La<sub>3</sub>PSe<sub>2</sub> [Immm]; PET-OMat-S (machine-learned potential); volume per atom 28.2 Å3/atom
Ba<sub>2</sub>CoN<sub>2</sub> (barium cobalt nitride) [I4/mmm]; r2SCAN (remark: doubtful); volume per atom 22.0 Å3/atom
Ti8Pd2CoCu [C2/m]; EAM (force field); volume per atom 16.5 Å3/atom
MnFe<sub>2</sub>Co<sub>3</sub> intermetallic [Cmmm]; MEAM (force field); volume per atom 11.4 Å3/atom
NbSe<sub>2</sub>Br<sub>2</sub> [C2/m]; r²SCAN+D3(BJ); volume per atom 25.7 Å3/atom; vs observed: volume = 25.58 Å³/atom (293 K, diffraction)
YbHg intermetallic [Pm-3m]; PBEsol; volume per atom 24.6 Å3/atom; vs observed: volume = 26.05 Å³/atom (diffraction)
InAl3As3Sb [R3m]; PBEsol; volume per atom 25.8 Å3/atom
Sr<sub>2</sub>Ag<sub>2</sub>AsSb [Amm2]; MACE-MPA-0 (machine-learned potential); volume per atom 27.0 Å3/atom
Ba<sub>2</sub>Ga<sub>3</sub>Al<sub>4</sub>Si (barium gallium aluminum silicide) [P-4m2]; r²SCAN+D3(BJ); volume per atom 22.1 Å3/atom
B3AlSb3As [Pmm2]; optPBE-vdW; volume per atom 20.1 Å3/atom
Sc<sub>2</sub>TiNbGe<sub>2</sub> (scandium titanium niobium germanide) [P-4m2]; MACE-MPA-0 (machine-learned potential); volume per atom 18.5 Å3/atom
Y3Al [Pm-3m]; r2SCAN; volume per atom 27.4 Å3/atom
Fe<sub>4</sub>Pt<sub>5</sub> intermetallic [I4/mmm]; PET-OMat-S (machine-learned potential); volume per atom 14.3 Å3/atom
PtNiCu2 [P4mm]; PBEsol; volume per atom 12.1 Å3/atom
LaRh<sub>2</sub>CoGa<sub>4</sub> intermetallic [R-3m]; r2SCAN; volume per atom 16.8 Å3/atom
AgAl [P4/mmm]; MACE-MPA-0 (machine-learned potential); volume per atom 16.9 Å3/atom; vs observed: AgAl (R-3m): volume = 17.18 Å³/atom (diffraction)
BaMgCu [P-62m]; PBEsol; volume per atom 27.2 Å3/atom
Be3HgMg2Te6 [Cm]; PBEsol; volume per atom 27.5 Å3/atom
BaNiAuP [P4/nmm]; PET-MAD-S 1.6 (machine-learned potential); volume per atom 21.7 Å3/atom
YbAgGe (ytterbium silver germanide) [P-62m]; r2SCAN; volume per atom 20.6 Å3/atom; vs observed: volume = 19.81 Å³/atom (diffraction)
H4NF [P-43m]; SevenNet-l3i5 (machine-learned potential); volume per atom 6.3 Å3/atom; vs observed: H4NF (P63mc): volume = 10.17 Å³/atom (diffraction)
Fe<sub>2</sub>Co<sub>3</sub> intermetallic [R-3m]; MEAM (force field) (remark: not the ground state); volume per atom 11.3 Å3/atom
NbW<sub>2</sub>S<sub>3</sub>Se<sub>3</sub> [Cm]; r²SCAN+D3(BJ); volume per atom 19.7 Å3/atom
In4P3As [R3m]; r2SCAN; volume per atom 26.4 Å3/atom